crystal & space group & system & lab value & method & remark & result \\
\hline
Zr$_{4}$ZnGa & I422, no. 97 & - & - & DFT (LDA) & doubtful: it includes the strain energy of another functional's geometry & heat of formation -0.33 eV atom⁻¹ \\
CaCu$_{3}$B & P$\bar{6}$m2, no. 187 & - & - & r2SCAN+SOC & - & heat of formation 0.16 eV atom⁻¹ \\
Ca$_{2}$AuB & R3m, no. 160 & - & - & DFT (PBEsol) & - & ⟨ρλ⟩ (orientational average) 17.59 10⁻¹⁶ Ω m²; ρ$_{0λ}$ within the basal plane 14.44 10⁻¹⁶ Ω m²; VRH Poisson's ratio 0.326; longitudinal sound velocity v$_{l}$ (polycrystalline) 3.019 km/s; shear sound speed (polycrystalline) 1.535 km/s; Debye temperature derived from elastic moduli 176.1 K \\
Ba$_{2}$Zn$_{3}$ & Immm, no. 71 & - & - & MACE-MPA-0 (machine-learned potential) & - & heat of formation -0.19 eV atom⁻¹ \\
Ca2Li3 & P-3m1 & - & - & r2SCAN+SOC & - & heat of formation 0.10 eV atom⁻¹ \\
Fr$_{2}$AsOClF$_{4}$ & I4mm, no. 107 & - & - & r2SCAN+D3(BJ) & - & average electron effective mass 0.93 mₑ \\
WTi$_{2}$MoC$_{4}$ & R3m, no. 160 & - & - & DFT (r2SCAN) & - & calculated VBM–CBM gap 0.00 eV \\
cubic CsCdCl$_{3}$ & - & - & - & DFT (PBEsol) & without LO-TO splitting & top zone-centre optical mode 234 cm^-1 \\
ordered Ta$_{0.5}$Nb$_{0.5}$N & Fmmm, no. 69 & - & - & DFT (PBEsol) & - & N(E) within ~0.4 eV of E$_{F}$ 0.674 states/eV per atom; G$_{VRH}$ 75.13 GPa; aggregate Young's modulus Y (VRH) 207.0 GPa; highest Γ-point phonon frequency of the simulation cell 677.2 cm^-1; VRH Poisson's ratio 0.378; longitudinal sound velocity v$_{l}$ (polycrystalline) 6.170 km/s \\
SrAgP & P$\bar{6}$m2, no. 187 & - & SrAgP (P63/mmc): volume = 23.09 Å³/atom (diffraction) & PET-OMAD-S (machine-learned potential) & - & V/N 22.8 Å3/atom \\
trigonal BaSi$_{2}$ & - & -0.75% (11$\bar{2}$0) biaxial strain & - & SCAN+rVV10 & - & N(E) within ~0.2 eV of E$_{F}$ 0.281 states/eV per atom; average band velocity magnitude at E$_{F}$ 5.733 10⁵ m/s \\
B$_{2}$NP & P$\bar{4}$m2, no. 115 & - & - & DFT (LDA) & - & bulk elastic modulus 243 GPa \\